How well do first-principles methods describe Ni3(AsO4)2 (Cmce)?

Volume
- calculated, PBE+U: 10.91 Å³/atom
- calculated, r²SCAN+U: 10.51 Å³/atom
- calculated, r²SCAN: 10.43 Å³/atom
- calculated, r²SCAN+U+rVV10: 10.4 Å³/atom
- expt.: 10.51 Å³/atom (diffraction)